| Crystal | Symmetry | Case | Functional | Remark | Ionization energy [eV] | observed |
|---|---|---|---|---|---|---|
| ordered Cd0.5Zn0.5Te (010) surface | Cm | t_film = 4.4 Å | DFT-PBE | - | 5.38 | - |
| ZrSe2 (100) surface | Pca21 | t_film = 6.7 Å | rSCAN | - | 4.34 | ZrSe2 (P-3m1): ionisation energy 6.12 eV (single crystal, (001) face, photoemission) |
| ordered MgS0.5Se0.5 (11-20) surface | P3m1 | t_film = 10.4 Å | DFT-PBEsol | - | 6.31 | - |
| Ga5P2As3 | R3m | (11-20) surface, 4.0 Å film | DFT-r2SCAN | - | 5.62 | - |
| MgSiN2 (11-20) surface | R-3m | t_film = 5.7 Å | DFT-PBE | - | 4.84 | - |
| W2S3Se | Pm | sheet, 1 layer | rev-vdW-DF2 | doubtful | 5.95 | - |
| SnPbSeTe | P4/nmm | (100) surface, 4.4 Å film | DFT-PBEsol | - | 4.61 | - |
| Bi2YSbS6 | Cm | sheet, 1L | PBE+D3(BJ) | doubtful | 5.92 | - |
| ordered Hg0.4Zn0.6S (11-20) surface | R3m | t_film = 7.8 Å | DFT (LDA) | - | 5.96 | - |
| ordered Sn0.5Ge0.5Se | P21/m | sheet, 2L | rev-vdW-DF2 | - | 4.93 | - |
| AlGaInP3 (11-20) surface | P3m1 | t_film = 4.0 Å | HSE06@PBE | - | 6.14 | - |
| anti-CdCl2-type Cs2O (11-20) surface | R-3m | t_film = 10.3 Å | HSE06@PBE | - | 3.31 | - |
| InScO3 (11-20) surface | R3c | t_film = 10.8 Å | DFT-PBEsol | - | 6.63 | - |
| ZrO2 | - | (100) film, thickness ~8 Å, Se replacing the outermost O atoms | r²SCAN+rVV10 | doubtful: the cells may differ in a second way, such as a distortion that only some of them made, so their differences needn't come from the stated change | 6.79 | - |
| HfSiO4 (010) surface | Cmmm | t_film = 9.8 Å | DFT-PBE | - | 6.76 | - |
| MgZn3O4 | Imm2 | (100) surface, 6.9 Å film | DFT-PBEsol | - | 5.43 | - |
| Pb2SnS2Se | P3m1 | (11-20) surface, 8.5 Å film | WC | - | 4.35 | - |
| ordered ZnS0.5Se0.5 (11-20) surface | P3m1 | t_film = 5.8 Å | DFT-PBE | - | 6.03 | - |
| GeSiCSn (11-20) surface | R3m | t_film = 7.5 Å | DFT-PBE | - | 4.49 | - |
| ordered Sn0.25Ge0.75 (001) surface | C2/m | hydrogen-terminated film, 7.2 Å thick | DFT-r2SCAN | - | 5.04 | - |
| SnSSe | P2/m | sheet, 3 layers | PBE0 | - | 6.96 | - |
| GaAlAsSb | R3m | (11-20) surface, 12.6 Å film | PBEsol+D3(BJ) | - | 4.84 | - |
| ZnTe | F-43m | (110) surface, 17.2 Å film | DFT-r2SCAN | - | 5.36 | ionisation energy 5.75 eV ((110) face) |
| AlN | P-6m2 | sheet, 4 layers | rVV10 | doubtful | 5.66 | AlN (P63mc): ionisation energy 9.5 eV (air-exposed epitaxial film, unchanged after sputter and anneal, synchrotron ARUPS) |